First-principles data

r2SCAN+rVV10 gives Ti₃Ir₂NiAl₃ (space group P6̄2m) a mean atomic volume of 15 Å³ per atom. TM predicts that Nb₃MoRu₂ (space group P4/mmm) has a mean atomic volume of 16 Å³ per atom. LDA predicts that K₂Cd₂SPo₂ (space group C2/m) has a mean atomic volume of 32 Å³ per atom. HSE predicts that TiCoSi (space group P4/nmm) has a mean atomic volume of 13 Å³ per atom. HSE predicts that AlBAs₂ (space group R3m) has a mean atomic volume of 18 Å³ per atom. SevenNet-0 (machine-learned potential) gives Sc₃GaN (space group Pm3̄m) a mean atomic volume of 17 Å³ per atom. r2SCAN0 predicts that ZnO (space group P63mc) (-1% biaxial strain in the (11-20) plane) has a mean atomic volume of 12 Å³ per atom. GGA-PBEsol predicts that ZnIr₂Sn₂ (space group C2/m) has a mean atomic volume of 18 Å³ per atom. r2SCAN+rVV10 gives WMo₂STe₅ (space group Cm) a mean atomic volume of 25 Å³ per atom. r²SCAN gives Rh3Ir (space group Pm-3m) (-3% uniaxial strain along [001]) a mean atomic volume of 14 Å³ per atom. HSE predicts that IrRhZnAl (space group F4̄3m) (ε_biax = -0.8% in the (110) plane) has a mean atomic volume of 13 Å³ per atom. HSE gives Zr₂Si₂TeSe (space group P4mm) a mean atomic volume of 20 Å³ per atom. TM gives HfTaInAl (space group P4mm) a mean atomic volume of 19 Å³ per atom. r2SCAN+SOC gives Al₄Se₃STe₂ (space group C2) a mean atomic volume of 26 Å³ per atom. HISS+SOC predicts that In3SbTe2 (space group Immm) (at 1 GPa) has a mean atomic volume of 28 Å³ per atom. In experiments on SiO2 (P41212), the volume is 14.35 Å³/atom (diffraction). PET-OMAD-S (machine-learned potential) gives alpha-cristobalite silica a mean atomic volume of 15 Å³ per atom. r²SCAN predicts that Ni₇Ge (space group Fm3̄m) has a mean atomic volume of 11 Å³ per atom. r²SCAN gives Ni₃Ag (space group Pmm2) (remark: doubtful) a mean atomic volume of 12 Å³ per atom. PET-OMat-S (machine-learned potential) gives Ta₂WMo₂ (space group I4mm) a mean atomic volume of 17 Å³ per atom. HSE predicts that MgIr2Sn2 (space group P-3m1) has a mean atomic volume of 19 Å³ per atom. GGA-PBEsol predicts that Na₂HfBr₂I₄ (space group C2/m) has a mean atomic volume of 37 Å³ per atom. GGA-PBEsol predicts that RbAg₂H₂F (space group I4/mmm) has a mean atomic volume of 16 Å³ per atom. r2SCAN+SOC gives BaCuGe (space group P6̄m2) a mean atomic volume of 26 Å³ per atom. HSE predicts that HfZrTa₂Si₂ (space group Fmm2) has a mean atomic volume of 17 Å³ per atom. r²SCAN predicts that Sc₃YAl₈ (space group P3m1) has a mean atomic volume of 19 Å³ per atom. Experimentally, SiC (P63mc) has a volume of 10.34 Å³/atom (8-layer polytype, diffraction). PET-MAD-S 1.6 (machine-learned potential) gives 8H-silicon carbide a mean atomic volume of 10 Å³ per atom. r²SCAN predicts that TiZn2Sb (space group I-4m2) has a mean atomic volume of 17 Å³ per atom. GGA-PBEsol predicts that Cu₂In₂STe₂Se (space group P1) has a mean atomic volume of 26 Å³ per atom. HSE12s gives MgZnRh₂N₂ (space group P4/mmm) a mean atomic volume of 12 Å³ per atom. r²SCAN predicts that Hf₂ZrCN₂ (space group P3m1) (uniaxially strained by -1.5% along [112̄0]) has a mean atomic volume of 12 Å³ per atom. EAM (force field) predicts that TaCu3 (space group Fm-3m) has a mean atomic volume of 13 Å³ per atom. LDA predicts that Pb7STe6 (space group R-3m) has a mean atomic volume of 31 Å³ per atom.